{"formula": "In4PAsSb2", "sg": "I-4, #82", "case": "under biaxial strain of +0.75% in the (001) plane", "xc": "PET-OMat-S (machine-learned potential)", "energy relative to the unstrained cell [meV/atom]": 0.674, "mean in-plane stress, positive in tension [GPa]": 0.451}
{"formula": "cubic pyrochlore Ca2Ta2O7", "case": "+1.5% biaxial strain parallel to (111), zero out-of-plane strain", "xc": "DFT (PBEsol)", "hole mass (harmonic mean over directions) [m_e]": 1.595, "energy relative to the unstrained cell [meV/atom]": 6.248, "mean in-plane stress, positive in tension [GPa]": 5.457}
{"formula": "In2Al3BN6", "sg": "P3m1, #156", "xc": "MACE-MPA-0 (machine-learned potential)", "volume [Å³ per atom]": 11.5}
{"formula": "CuZr", "sg": "Cm, #8", "xc": "PET-OMAD-S (machine-learned potential)", "volume [Å³ per atom]": 16.9}
{"formula": "epsilon-Ag3Sn", "sg": "Pmmn, #59", "xc": "DFT (PBE)", "lattice constant a [Å]": 4.889, "lattice constant b [Å]": 6.089, "lattice constant c [Å]": 5.220, "density [g/cm³]": 9.454, "mean distance to the nearest neighbour [Å]": 2.980, "shortest distance from Sn to its first shell of neighbours [Å]": 3.002, "expt.": "a = 4.78, b = 5.968, c = 5.184 Å (diffraction, on the paper's own axes), density = 9.93 g/cm³ (Cu3Ti type (oP8))"}
{"formula": "Ga4Sb3Bi", "sg": "P-4m2", "xc": "PBE+D4", "volume [Å³ per atom]": 29.8}
{"formula": "BaPd2P2", "sg": "P4/mmm", "xc": "vdW-DF-cx", "remark": "doubtful", "density of states within about 0.2 eV of the Fermi level [states/eV per atom]": 0.337}
{"formula": "PbAl2HfO6", "sg": "P4/mmm, #123", "case": "lattice parameters set to BaAl2HfO6 values", "xc": "DFT (PBEsol)", "mean distance to the nearest neighbour [Å]": 1.991, "mean distance from the Pb site to its 12 nearest neighbours [Å]": 2.770}
{"formula": "AgLi2Sb", "sg": "Fm-3m, #225", "xc": "MACE-MPA-0 (machine-learned potential)", "formation energy [eV per atom]": -0.42}
{"formula": "Mo4AlSe8", "sg": "F-43m, #216", "xc": "DFT (r2SCAN)", "remark": "doubtful: it includes the strain energy of another functional's geometry", "formation energy [eV per atom]": -0.74}
{"formula": "TaTi3Si4", "sg": "Pmmm, #47", "xc": "PET-OMat-S (machine-learned potential)", "formation energy [eV per atom]": -0.46}
{"formula": "cubic perovskite KZnF3", "sg": "Pm-3m", "xc": "DFT (PBE)", "mean electron effective mass [electron masses]": 0.43}